First-principles data

## MgBr2 in #164
HSEsol results
a-axis length: 3.820 Å
lattice parameter c: 6.596 Å
expt.: a = 3.839 Å (CdI2 type)

## CaZnOS in #186, at the r²SCAN equilibrium geometry
CAM-B3LYP results
calculated direct band gap: 6.89 eV
expt.: optical gap = 4.5 eV (the peak of the host exciton's band, not its onset, at 10 K, by luminescence excitation spectroscopy, on a powder)

## perovskite RbMnF3
revPBE+D3 results
static relative permittivity: 10.0
expt.: static permittivity = 9.02 (300 K, from infrared reflection analysis, infrared reflectivity)

## skutterudite CeRu4P12
r2SCAN+D4 results
a-axis length: 8.040 Å
expt.: a = 8.038 Å (X-ray diffraction)

## HfAg in #129
r2SCAN meta-GGA results
volume: 19.3 Å3/atom

## Na2B8O13 in #14
PBE+D3 results
calculated electronic band gap: 5.55 eV

## Nowotny–Juza LiZnN
r2SCAN meta-GGA results
enthalpy of formation: -0.39 eV/atom
expt.: formation enthalpy = -137 kJ/mol (powder, high-temperature oxide melt drop solution calorimetry)

## Si
BLYP results
highest vibrational frequency at Γ including longitudinal-transverse optical splitting: 490 cm⁻¹
expt.: zone-centre LO phonon = 520 cm⁻¹ (single crystal, wafer substrate, Raman)

## LiClO4 in Pnma
HSEsol results
a-axis length: 8.593 Å
lattice constant b: 6.787 Å
lattice parameter c: 4.819 Å
expt.: a = 8.645, b = 6.851, c = 4.825 Å (173 K, diffraction, on the paper's own axes)

## YbAs in Fm-3m
GGA-PBE results
elastic tensor component C33: 143 GPa
elastic tensor component C44: 16.2 GPa
elastic tensor component C66: 16.2 GPa
expt.: C44 = 47 GPa (NaCl structure, single crystal, Brillouin scattering)

## CeRu4Sb12 in #204
optB86b-vdW results
enthalpy of formation: -0.30 eV/atom

## HoMnO3 in #185
optB88-vdW results
volume: 12.3 Å3/atom
expt.: volume = 12.43 Å³/atom (diffraction)

## KBO2 in #167
HSE06+D3 results
calculated direct band gap: 6.10 eV

## stolzite (PbWO4)
rVV10 results
shear modulus (isotropic average): 26.8 GPa
polycrystalline elastic modulus E: 71.7 GPa
effective isotropic Poisson ratio: 0.341
elastic tensor component C11: 113 GPa
elastic tensor component C12: 70.6 GPa
elastic tensor component C13: 54.5 GPa

## YbAgGe in #189
RPBE results
enthalpy of formation: -0.46 eV/atom

## B2 CsCl
GGA-PBE results
zone-centre transverse optical phonon frequency: 74.0 cm⁻¹
expt.: zone-centre TO phonon = 99 cm⁻¹ (infrared reflectivity oscillator fit)

## Ba2HgS5 in #62
r2SCANh results
calculated electronic band gap: 2.60 eV

## orthorhombic YFeO3 in #62
DFT-LDA results
total magnetic moment per atom: 0.20 μ_B/atom

## CoCO3 in R-3c
GGA-PBEsol results
volume: 9.0 Å3/atom
expt.: volume = 9.39 Å³/atom (diffraction)

## CsOH in Cmc21
GGA-PBE results
enthalpy of formation: -1.28 eV/atom
expt.: CsOH (Cmcm): formation enthalpy = -97.72 kcal/mol (298 K)

## Er3Al5O12 garnet
revTPSS results
enthalpy of formation: -3.35 eV/atom

## spinel ZnGa2O4
RPBE results
static relative permittivity: 12.6
expt.: static permittivity = 9.8 (spinel, at 9 GHz, depends on ceramic density)

## Cr2(SO4)3 in #148
r2SCAN+D3 results
remark: D3 may have made this false
site-resolved spin magnetic moment of Cr: 2.44 μ_B

## hexagonal Pr2O3
optB86b-vdW results
a-axis length: 3.886 Å
lattice parameter c: 6.049 Å
expt.: a = 3.851, c = 5.996 Å (hexagonal La2O3 type)

## tetragonal CsAuCl3 perovskite in #139
r2SCAN0 results
enthalpy of formation: -1.26 eV/atom

## wurtzite-stannite Cu2CdGeS4 in Pmn21
revPBE results
a-axis length: 7.841 Å
lattice constant b: 6.681 Å
lattice parameter c: 6.404 Å
expt.: a = 7.705 Å (powder X-ray diffraction, on the paper's own axes)

## marcasite-type OsP2, at the r²SCAN equilibrium geometry
r2SCAN0 results
calculated electronic band gap: 2.16 eV
expt.: optical gap = 1.2 eV (ceramic, 298 K, approximate, sintered sample, diffuse reflectance)

## Pb2O3 in #14
r2SCAN, corrected for spin-orbit coupling results
enthalpy of formation: -0.99 eV/atom
expt.: formation enthalpy = -491.7 kJ/mol (298 K)

## SiP2O7 in Pa-3
revTPSS results
volume: 11.5 Å3/atom
expt.: SiP2O7 (P21/c): volume = 10.88 Å³/atom (diffraction)

## PdH in Fm-3m
RPBE results
shear modulus (isotropic average): 33.7 GPa
polycrystalline elastic modulus E: 94.3 GPa
effective isotropic Poisson ratio: 0.401
elastic tensor component C11: 179 GPa
elastic tensor component C12: 150 GPa
elastic tensor component C13: 150 GPa

## Cs2AgSbCl6 double perovskite
optB86b-vdW results
a-axis length: 10.647 Å
expt.: a = 10.664 Å (single crystal, 213 K, single-crystal X-ray diffraction)

## NaBaP3O9 in #19
rev-vdW-DF2 results
a-axis length: 5.759 Å
lattice constant b: 11.096 Å
lattice parameter c: 12.319 Å
expt.: a = 5.785, b = 11.055, c = 12.278 Å (diffraction, on the paper's own axes)